{"formula": "Ni9ScY2", "sg": "R-3m, rhombohedral", "case": "external pressure of 4.5 GPa", "xc": "BEEF-vdW", "net spin moment [μ_B/atom]": 0.03}
{"formula": "rock-salt indium monoantimonide", "xc": "r²SCAN+D3(BJ)", "near-Fermi-level density of states (DOS, window half-width ≈ 0.2 eV) [states/eV per atom]": 0.604, "mean carrier speed at the Fermi energy [10⁵ m/s]": 9.870}
{"formula": "CdGe2Br6", "sg": "C2/m", "xc": "HSE06", "optical absorption threshold at 10 per micron [eV]": 3.991, "reflectance at 589 nm [%]": 16.98, "optical constant n at 589 nm": 2.402, "extinction coefficient k at 589 nm": 0.000, "optical constant n at 193 nm": 2.042, "extinction coefficient k at 193 nm": 2.197}
{"formula": "Bi2Se2Te", "sg": "R3m", "case": "+1% biaxial strain in the (0001) plane", "observed": "unstrained Bi2Se2Te (R-3m): volume 29.43 Å³/atom (diffraction)", "xc": "HSE06+D3", "volume per atom [A^3/atom]": 31.0}
{"formula": "HgK2SiTe4", "sg": "P4_2/mcm, tetragonal", "case": "ordering with P-42m symmetry, 0% of pairs unlike", "xc": "r²SCAN", "formation energy per atom [eV atom⁻¹]": -0.58}
{"formula": "ordered Sn0.8Si0.2S0.8Se1.2", "sg": "P3m1, trigonal", "xc": "PET-OMat-S+D3(BJ) (machine-learned potential)", "remark": "without LO-TO splitting", "highest phonon wavenumber at q = 0 (without LO–TO splitting) [cm⁻¹]": 435}
{"formula": "TaMo2", "sg": "Fd-3m", "xc": "optB88-vdW", "near-Fermi-level density of states (DOS, window half-width ≈ 0.2 eV) [states/eV per atom]": 1.123}
{"formula": "GaCd2LiSe4", "sg": "I-42m, tetragonal", "xc": "PBE0", "calculated band-gap energy [eV]": 2.93}
{"formula": "NiRh2Lu", "sg": "P4/mmm, tetragonal", "xc": "GGA-PBEsol", "volume per atom [A^3/atom]": 14.8}
{"formula": "Sc2K2O2TeS", "sg": "Pmm2, orthorhombic", "xc": "GGA-PBEsol", "volume per atom [A^3/atom]": 25.3}
{"formula": "GaHgSbTe", "sg": "R3m, rhombohedral", "xc": "SG4", "formation energy per atom [eV atom⁻¹]": -0.09}
{"formula": "ordered CaPb2Se1.5S1.5", "sg": "P2/m, monoclinic", "xc": "HSE06", "formation energy per atom [eV atom⁻¹]": -1.12}
{"formula": "Ga4Co3Pt", "sg": "R3, rhombohedral", "case": "non-spin-polarized", "xc": "SOGGA", "near-Fermi-level density of states (DOS, window half-width ≈ 0.4 eV) [states/eV per atom]": 0.891}
{"formula": "Sc2Pd3Ag", "sg": "P4mm", "case": "-1% biaxial strain in the (001) plane", "xc": "GGA-PBEsol", "volume per atom [A^3/atom]": 16.6}
{"formula": "ordered Sr2Zn0.5Cd0.5Pb2OS6", "sg": "P-4, tetragonal", "xc": "HSE06", "mass per unit volume [g/cc]": 4.640, "mean distance to the closest neighbouring atom [Å]": 2.397, "cell length a [Å]": 9.898, "cell parameter along the c axis [Å]": 6.480, "average Pb-site bond length (first coordination sphere) [Å]": 2.149}
{"formula": "XA-type CoFe2Si", "observed": "saturation moment per atom 1.22 μB (polycrystal, 5 K, SQUID magnetometry at 5 T)", "xc": "vdW-DF2", "net spin moment [μ_B/atom]": 1.24}
{"formula": "In6AlP7", "sg": "R3m", "xc": "PET-OMAD-S (machine-learned potential)", "remark": "without LO-TO splitting", "highest phonon wavenumber at q = 0 (without LO–TO splitting) [cm⁻¹]": 427}
{"formula": "Hf2VSeS5", "sg": "Cm, monoclinic", "case": "external pressure of 3 GPa", "xc": "LDA", "near-Fermi-level density of states (DOS, window half-width ≈ 0.2 eV) [states/eV per atom]": 0.486, "spin polarization P close to the Fermi level [%]": 90.13, "highest spin moment of any atom [μ_B]": 0.958}
{"formula": "Hf4InC3", "sg": "P63/mmc", "xc": "GGA-PBEsol", "volume per atom [A^3/atom]": 14.7}
{"formula": "Al4Ga2P3Sb3", "sg": "Pmm2, orthorhombic", "xc": "LDA", "remark": "doubtful: it includes the strain energy of another functional's geometry", "total energy minus that of the P-4m2 configuration in which 22% of pairs are unlike [meV atom⁻¹]": 0.346}
{"formula": "AlLaH6", "sg": "R-3m, rhombohedral", "xc": "GGA-PBEsol", "modulus of rigidity (Hill average) [GPa]": 25.71, "isotropic Young's modulus in the Voigt–Reuss–Hill (VRH) scheme [GPa]": 67.83, "single-crystal elastic constant C11 [GPa]": 163.9, "single-crystal elastic constant C12 [GPa]": 29.91, "single-crystal elastic constant C13 [GPa]": 28.76, "single-crystal elastic constant C33 [GPa]": 84.98}
{"formula": "Mn3Pt", "sg": "P-4m2", "case": "+3% biaxial strain in the (100) plane", "xc": "GGA-PBEsol", "net spin moment [μ_B/atom]": 0.00}
{"formula": "IrAgCu2Ga4", "sg": "P3m1", "xc": "HSE06", "near-Fermi-level density of states (DOS, window half-width ≈ 0.2 eV) [states/eV per atom]": 0.178}
{"formula": "Mn4MgS4Te", "sg": "I-4m2, tetragonal", "xc": "MACE-MPA-0 (machine-learned potential)", "lowest Γ-point phonon frequency excluding acoustic modes (imaginary reported as negative) [cm⁻¹]": 41.52}
{"formula": "GaV2S4", "sg": "I4_1/amd, tetragonal", "xc": "GGA-PBEsol", "shear sound speed (polycrystalline) [km s⁻¹]": 2.571, "Debye temperature from elastic constants [K]": 332.6}
{"formula": "carbon ditelluride", "sg": "P4_2/mnm, tetragonal", "xc": "rVV10", "effective mass of electrons [m₀]": 0.57}
{"formula": "Zn2MgCl6", "sg": "C2/m, monoclinic", "xc": "revM11", "calculated band-gap energy [eV]": 11.35}
{"formula": "Li2CrBr4", "sg": "C2/m", "xc": "MGGAC", "net spin moment [μ_B/atom]": 0.00}
{"formula": "P", "sg": "R-3m", "observed": "P (black phosphorus, orthorhombic, Cmce): hole mass 0.238 m_e (single crystal, cyclotron mass in the a-c plane, field along b)", "xc": "r²SCAN+D3(BJ)", "reciprocal of the direction-averaged inverse hole effective mass [m₀]": 1.619}
{"formula": "alpha-molybdic anhydride", "case": "biaxial ε_∥ = +0.8%, (100) plane", "xc": "rev-vdW-DF2", "elastic strain energy [meV atom⁻¹]": 1.037, "average in-plane normal stress (+ tensile, − compressive) [GPa]": 1.705}
{"formula": "L10 RhTi", "case": "+2% equibiaxial strain in (001), other strain components zero", "observed": "unstrained RhTi (phase not stated): band gap 0 eV (a metal, no gap)", "xc": "HSEsol", "calculated band-gap energy [eV]": 0.00}
{"formula": "SmTi2AlN", "sg": "P4/mmm", "case": "at 3 GPa", "xc": "GGA-PBEsol", "near-Fermi-level density of states (DOS, window half-width ≈ 0.2 eV) [states/eV per atom]": 1.807, "spin polarization P close to the Fermi level [%]": 58.25, "highest spin moment of any atom [μ_B]": 5.257}